PBE0@PBE gives Föppl-structure lithium peroxide a calculated E_gap of 5.2 eV. Measurements on it find an optical gap of 3.0 eV (powder, 295 K, UV/Vis diffuse reflectance).
PBE predicts that trigonal Al₃P₂As in P3m1, #156 has an elastic stiffness c13 of 39.08 GPa, an elastic stiffness c33 of 153.6 GPa, an elastic stiffness c44 of 39.12 GPa, a Hill-averaged Poisson ratio of 0.259, an empirically estimated Vickers hardness of 6.690 GPa and a polycrystalline longitudinal elastic wave velocity vl of 7.017 km/s.
PBE0 predicts that antifluorite rubidium telluride in Fm3̄m, #225 has a calculated E_gap of 3.4 eV. Measurements on Rb2Te (phase not stated) find a band gap of 3.3 eV.
PET-OMAD-S (machine-learned potential) gives WNbSi4 in P4/mmm an arithmetic mean of the Voigt and Reuss shear moduli of 135.5 GPa, a modulus of elasticity (Hill average) of 326.8 GPa, an elastic stiffness c11 of 309.8 GPa, an elastic stiffness c12 of 126.1 GPa, an elastic stiffness c13 of 100.4 GPa and an elastic stiffness c33 of 400.8 GPa.
GW (G₀W₀@PBE) predicts that orthorhombic ordered Si₀.₅Ge₀.₅ in Pmma, #51 (biaxially strained by -0.5% in the (001) plane) has a calculated E_gap of 0.8 eV. As measured, Si0.5Ge0.5 (alloy, amorphous) has an optical gap of 1.45 eV (film, hydrogenated a-Si,Ge:H, about 50 at.% Ge, glow discharge, Tauc plot).
PBEsol gives LiGa in Fd-3m (-1% biaxial strain in the (001) plane) an intraband plasma frequency ωp (E ∥ c) of 3.159 eV, a mean ρ0 × λ over crystal directions of 41.08 10⁻¹⁶ Ω m², a ρ0λ within the basal plane of 45.92 10⁻¹⁶ Ω m², an out-of-plane (c-axis) ρλ product of 33.93 10⁻¹⁶ Ω m², a strain energy per atom of 0.529 meV per atom and a ⟨σ∥⟩ (tension positive) of -0.691 GPa.
PBEsol predicts that delafossite copper(I) aluminate in R3̄m, #166 (at 12 GPa) has a unit-cell parameter a of 2.779 Å, a lattice parameter c of 16.76 Å, a crystal density of 5.447 g/cm^3, an average nearest-neighbour interatomic distance of 1.839 Å, a shortest Cu nearest-neighbour distance of 1.828 Å and a longest Cu bond length in the first coordination shell of 1.828 Å. In experiments on CuAlO2 (R-3m) at ambient pressure, a = 2.863, c = 16.979 Å (diffraction). In experiments on CuAlO2 (rhombohedral, R-3m) at ambient pressure, the density is 5.104 g/cm³ (X-ray).
PBEsol predicts that AlB2-type titanium diboride in P6/mmm, #191 (biaxially strained by +2% in the (0001) plane) (remark: doubtful) has an intraband plasma frequency ωp (E ∥ c) of 3.163 eV.
PBEsol on HSE06 bands+SOC gives tetragonal ordered ZnS₀.₅Se₀.₅ in P4̄m2, #115 (biaxially strained by -1% in the (001) plane) a 300 K electron mobility averaged over x, y and z of 560.8 cm²/Vs, an average electron mobility μe parallel to the strain plane at 300 K of 560.6 cm²/Vs, an electron mobility μe normal to the strain plane at 300 K of 561.2 cm²/Vs, a hole mobility μh at 300 K (averaged over directions) of 84.65 cm²/Vs, a ⟨μh⟩ in the strained plane (300 K) of 95.20 cm²/Vs and a μh,⊥ (⊥ to strained plane, T = 300 K) of 63.54 cm²/Vs.
PBEsol gives fluorite-type cobalt disilicide (uniaxial [001] strain of +1.5%) a ρ0λ within the basal plane of 9.429 10⁻¹⁶ Ω m², an out-of-plane (c-axis) ρλ product of 9.009 10⁻¹⁶ Ω m², a strain energy per atom of 1.174 meV per atom and a uniaxial tensile stress (negative in compression) of 2.009 GPa.
PBEsol predicts that tetragonal Ga₃P₂N in I4̄m2, #119 has a V/N of 17 Å³ per atom.
PBEsol predicts that MgAgSb in F-43m (at 3 GPa) has an elastic stiffness c44 of 38.10 GPa, a Hill-averaged Poisson ratio of 0.363, a polycrystalline longitudinal elastic wave velocity vl of 4.199 km/s, a transverse wave speed cT in a polycrystalline solid of 1.950 km/s and a ΘD (elastic) of 234.4 K. Experiment gives MgAgSb (I-4c2) at ambient pressure a transverse speed of sound of 1.715 km/s. Experiment gives MgAgSb (phase not stated) at ambient pressure a longitudinal speed of sound of 3708 m/s (polycrystal).
GFN1-xTB (tight binding) gives rock-salt titanium mononitride (biaxially strained by +0.5% in the (110) plane) a V/N of 9 Å³ per atom. When unstrained TiN (Fm-3m) is measured, the volume is 9.51 Å³/atom (diffraction).
r2SCAN gives fluorite-type LaH2 in Fm-3m (+1% biaxial strain in the (001) plane) (remark: without LO-TO splitting) a top zone-centre optical mode of 953 1/cm.
PBE+D3(BJ) predicts that alpha-tin (at 1.5 GPa) has a V/N of 35 Å³ per atom. In the lab, Sn (Fd-3m) at ambient pressure shows a volume of 34.19 Å³/atom (diffraction).
r2SCAN gives rhombohedral TaMoN in R3m, #160 a lowest optical-branch frequency at the BZ center (negative for an imaginary mode) of 92.59 1/cm, a 300 K lattice-scattering resistivity in the basal plane of 50.86 uOhm cm, a phonon-limited resistivity along the c axis at 300 K of 47.71 uOhm cm, a λe-ph of 0.918 and an electronic mean free path ℓ at 300 K of 2.257 nm.